Crystal	Space group	Case	Method	Remark	Result	measured
tetragonal Ga2Pd2Sm	I4/mmm	-0.8% strain applied along the [100] axis	DFT-r2SCAN	doubtful: the cells may be in different spin or electronic states, so their differences needn't come from the stated change	magnetic moment per atom 1.21 μB/atom	-
IrPtSi2	Pmn21	-	SevenNet-0 (machine-learned potential)	-	E_form -0.72 eV/atom	-
hexagonal Co6ZrGe6	P6/mmm	+3% isotropic strain within the (0001) plane	PET-MAD-S 1.6 (machine-learned potential)	-	average volume per atom 13.5 Å3/atom	unstrained Co6ZrGe6 (P6/mmm): volume = 13.32 Å³/atom (diffraction)
tetragonal AlInYSb3	I4mm	-	DFT-PBE	-	calculated bandgap 0.00 eV	-